DFT results

crystal, space group, system, functional, result, expt.
NbW2 intermetallic, Fmmm, -, DFT-PBE, a 3.214 angstrom; b-axis length 4.543 angstrom; c-axis lattice parameter 13.70 angstrom; D_calc 15.29 g/cm³; mean nearest-neighbor separation 2.750 angstrom, -
HfNb3O8 (hafnium niobium oxide), Immm, -, DFT-r2SCAN, a 6.056 angstrom; b-axis length 6.815 angstrom; c-axis lattice parameter 6.966 angstrom; D_calc 6.761 g/cm³; mean nearest-neighbor separation 2.022 angstrom, -
ZrBr3, P63/mcm, +0.8% biaxial strain in the (11-20) plane, r²SCAN+D3(BJ), a 6.803 angstrom; c-axis lattice parameter 6.253 angstrom; D_calc 4.410 g/cm³; mean nearest-neighbor separation 2.698 angstrom; shortest bond length from Zr to its first coordination sphere 2.697 angstrom; maximum first-shell bond length around zirconium 2.699 angstrom, "unstrained ZrBr3 (P63/mcm): a = 6.728, c = 6.299 Å; unstrained ZrBr3 (hexagonal, P63/mcm): density = 4.52 g/cm³"
Fe6SnGe2Si3, P3m1, -, DFT-PBEsol, a 4.985 angstrom; c-axis lattice parameter 7.554 angstrom; D_calc 6.979 g/cm³; mean nearest-neighbor separation 2.380 angstrom; shortest bond length from Fe to its first coordination sphere 2.344 angstrom; maximum first-shell bond length around iron 2.511 angstrom, -
Bi2SSe2, -, 2D sheet, DFT-PBE, a 4.130 angstrom; mean nearest-neighbor separation 2.895 angstrom; vertical distance between the top and bottom atoms 6.860 angstrom, -
CrTaTe4 (chromium tantalum telluride), P2/m, FM, rev-vdW-DF2, a 6.424 angstrom; b-axis length 3.731 angstrom; c-axis lattice parameter 6.657 angstrom; D_calc 7.737 g/cm³; mean nearest-neighbor separation 2.726 angstrom; lattice angle β of the conventional cell 90.10 °, -
Ti2NbVO8 (titanium niobium vanadium oxide), Cmm2, -, DFT-PBE, a 6.588 angstrom; b-axis length 6.643 angstrom; c-axis lattice parameter 5.989 angstrom; D_calc 4.657 g/cm³; mean nearest-neighbor separation 1.950 angstrom; shortest bond length from O to its first coordination sphere 1.929 angstrom, -
Cd2TiGeO6, R3, -, DFT-PBE, a 5.259 angstrom; c-axis lattice parameter 15.10 angstrom; D_calc 6.078 g/cm³; mean nearest-neighbor separation 1.976 angstrom; shortest bond length from Ti to its first coordination sphere 1.924 angstrom; maximum first-shell bond length around titanium 2.067 angstrom, -
BiAlO3 (bismuth aluminum oxide), R3m, (0001)-plane biaxial strain: -2.4%, DFT-r2SCAN, a 5.240 angstrom; c-axis lattice parameter 6.763 angstrom; D_calc 8.795 g/cm³; mean nearest-neighbor separation 1.929 angstrom; out-of-plane strain normal to (0001) 0.679 %, "unstrained BiAlO3 (perovskite, R3c): density = 8.201 g/cm³ (from unit-cell volume)"
TiAsCl, P3m1, (0001)-plane biaxial strain: +1%, PBE+D3(BJ), a 3.492 angstrom; c-axis lattice parameter 5.871 angstrom; D_calc 4.239 g/cm³; mean nearest-neighbor separation 2.507 angstrom; shortest bond length from Cl to its first coordination sphere 2.564 angstrom; maximum first-shell bond length around chlorine 2.564 angstrom, -
SnMgGe2N4, Cm, +2.4% biaxial strain in the (001) plane, DFT-PBEsol, a 9.144 angstrom; b-axis length 5.709 angstrom; c-axis lattice parameter 5.111 angstrom; D_calc 5.185 g/cm³; mean nearest-neighbor separation 1.917 angstrom; shortest bond length from N to its first coordination sphere 1.818 angstrom, -
VS2 (vanadium sulfide), Pa-3, -, DFT-PBEsol, a 5.760 angstrom; D_calc 4.000 g/cm³; mean nearest-neighbor separation 2.376 angstrom; shortest bond length from S to its first coordination sphere 2.376 angstrom; maximum first-shell bond length around sulfur 2.641 angstrom, -